Compound	Symmetry	Case	expt.	Method	Remark	Calculated smallest direct gap [eV]
PtSeS	P3m1	-	-	DFT (LDA)	doubtful: the gap is so narrow that the bands may be crossed or inverted	0.459
ordered In0.8Al0.2P	Imm2, No. 44	external pressure of 6 GPa	In0.8Al0.2P (P63mc): band gap 1.8 eV (nanostructure, 300 K, broad cathodoluminescence peak assigned to the shell)	AM05	-	1.289